[r2SCAN] As2In4PSb (space group Cm, No. 8): energy of formation = -0.32 eV per atom
[AM05] LiNbO3 (space group P4mm, No. 99): energy of formation = -2.48 eV per atom [measured: LiNbO3 (rhombohedral, R3c): formation enthalpy -1342 kJ/mol (powder, 298 K, oxide melt solution calorimetry with thermochemical cycle)]
[HSE06@PBE] Ge2HfO8Si (space group P3, No. 143): computed smallest direct gap = 5.424 eV
[PBE] MnFePtPd (space group Pmmm), on the lattice of MnFePtNi: density of states within about 0.2 eV of the Fermi level = 1.026 states/eV per atom, mean Fermi velocity = 3.280 10⁵ m/s, spin polarisation near the Fermi level = -43.61 %, largest spin moment on one atom = 3.429 μB
[PBEsol] Al5Ru (space group Amm2, No. 38): computed band gap = 0.00 eV
[PET-OMat-S (machine-learned potential)] pyrochlore Gd2Mo2O7, -0.5% uniaxial strain parallel to [001]: energy relative to the unstrained cell = 0.184 meV/atom, uniaxial stress, positive in tension = -0.979 GPa
[PBE] Al5N6Y (space group P3m1, No. 156), +4.5% (11-20) biaxial strain: computed smallest direct gap = 2.393 eV
[PBEsol] Bi3Ga2SbTl2 (space group Pm, No. 6), ε_biax = -3.6% in the (001) plane, all other strains zero: density of states within about 0.2 eV of the Fermi level = 0.445 states/eV per atom, mean in-plane stress, positive in tension = -4.508 GPa
[PBE] MoAlN (space group P4/nmm), on the lattice of NbAlN: mean distance to the nearest neighbour = 2.329 Å, mean distance from the Mo site to its 5 nearest neighbours = 2.182 Å
[optB88-vdW] MgO6Zn5 (space group R3, No. 146), pressurized to 2 GPa: computed smallest direct gap = 1.372 eV
[PET-OMat-S (machine-learned potential)] ordered Sc0.5Al0.5N (space group P4/mmm, No. 123): volume = 10.2 Å³ per atom
[PBEsol] CsCl-type AuCs, pressurized to 4 GPa: hole mass (harmonic mean over directions) = 0.061 m_e
[PBE] InGaAl2N4 (space group Cm): volume = 12.3 Å³ per atom
[PBEsol] C2NbSi (space group R3m, No. 160), under +4.5% shear between [1-100] and [11-20]: computed band gap = 0.00 eV
[SCAN] BaO6Ru2Sr (space group Amm2, No. 38) (remark: doubtful: it includes the strain energy of another functional's geometry): energy of formation = -1.98 eV per atom
[r2SCAN] Si (space group Ia-3): energy relative to the diamond structure = 188.2 meV/atom